First-principles data

Task: estimate the DFT (PBEsol) result for Cs2CrF5 [P4/mmm, no. 123] (on the lattice of Cs2MoF5).
Answer: largest atomic spin magnetic moment 2.781 μB

Q: What does DFT (PBEsol) give for MnCr2SnO6 [R3, no. 146]?
A: The largest atomic spin magnetic moment is 4.297 μB.

Task: estimate the DFT (r2SCAN) result for SrMnSb2 [P4/nmm, no. 129] (+0.75% biaxial strain in the (001) plane).
Answer: largest atomic spin magnetic moment 4.274 μB, energy difference ΔE with respect to the unstrained lattice 0.975 meV/atom and half-trace of the in-plane stress tensor (compression negative) 0.739 GPa
Experiment gives unstrained SrMnSb2 (orthorhombic Pnma) an ordered moment of 3.8 μB (for Mn, neutron diffraction).

Q: What does rev-vdW-DF2 give for MnSn3O8 [R-3m] (on the lattice of MnPt3O8)?
A: The largest atomic spin magnetic moment is 2.785 μB and the median photon energy of the optical transitions is 5.587 eV.

Q: What does LC-ωPBE give for RbCrSe2O8 [P-3, no. 147] (on the lattice of RbCrS2O8)?
A: The largest atomic spin magnetic moment is 2.828 μB.

Task: estimate the PBEsol+SOC result for NaReF6 [Fm-3m, no. 225].
Answer: largest atomic spin magnetic moment 1.439 μB and highest atom-resolved orbital moment m_L in absolute value 0.694 μB

Q: What does HSEsol give for Rb4IrO4 [C2/m]?
A: The largest atomic spin magnetic moment is 0.484 μB.

Task: estimate the hybrid DFT (HSE06) result for SnB2VO6 [R-3].
Answer: largest atomic spin magnetic moment 1.012 μB